{"compound": "AuAgRb2I6", "space_group": "P21", "method": "HSE06", "calculated least direct gap [eV]": 0.96}
{"compound": "Ta4TiN5", "space_group": "P63/mmc", "method": "r2SCAN", "formation energy [eV per atom]": -1.43}
{"compound": "KNiF2", "space_group": "P4/mmm", "method": "r2SCAN+U", "volume [Å³ per atom]": 14.8}
{"compound": "CrLi2O4", "space_group": "I-4", "system": "non-spin-polarized", "method": "PBE", "formation energy [eV per atom]": -2.03, "observed": "CrLi2O4 (R-3): formation enthalpy -1389 kJ/mol (298.15 K, National Bureau of Standards evaluation of thermochemical measurements)"}